crystal, symmetry, functional, remark, result, measured
rhombohedral perovskite CsGeI3, -, BLYP, it relaxed far from the starting structure, volume per atom 57.8 A^3/atom, "volume 42.79 Å³/atom (293 K, diffraction)"
sodium cadmium tin sulfide (Na2CdSnS4), "C2, no. 5", MS2, -, volume per atom 26.8 A^3/atom, -
rock-salt CaSe, Fm-3m, LAK, -, rigidity modulus μ of the isotropic aggregate 36.5 GPa; aggregate Young's modulus 89.2 GPa; isotropic Poisson's ratio 0.220; stiffness matrix element C11 115 GPa; stiffness matrix element C12 21.9 GPa; stiffness matrix element C13 21.9 GPa, -
lanthanum telluride (LaTe3), "Cmcm, no. 63", optB86b-vdW, -, E_form -1.10 eV atom⁻¹, -
Ba2GdNbO6, I4/m, HSEsol, -, E_form -3.25 eV atom⁻¹, -
cubic TiCaO3, "Pm-3m, no. 221", r2SCANh, -, calculated direct band gap 3.66 eV, "TiCaO3 (orthorhombic perovskite, Pnma): smallest direct gap 3.5 eV (Gamma-Gamma, approximate)"
BaZnOS, Cmcm, r2SCAN+rVV10, -, E_form -2.10 eV atom⁻¹, -
SnSr2S3F2, "Pnma, no. 62", optB86b-vdW, -, calculated direct band gap 1.96 eV, -
rock salt HfN, -, revPBE, -, volume per atom 11.9 A^3/atom, volume 11.53 Å³/atom (diffraction)
CeRu4Sb12, Im-3, revPBE+D3, -, stiffness matrix element C33 227 GPa; stiffness matrix element C44 48.7 GPa; stiffness matrix element C66 48.7 GPa, -
clinopyroxene FeCaSi2O6, -, vdW-DF3-opt2, -, bulk modulus B 123 GPa, "bulk modulus 117 GPa (hedenbergite, single crystal, 298 K, X-ray diffraction)"
rubidium indium sulfide (RbInS2), "C2/c, no. 15", vdW-DF-cx, -, volume per atom 29.5 A^3/atom, volume 29.33 Å³/atom (diffraction)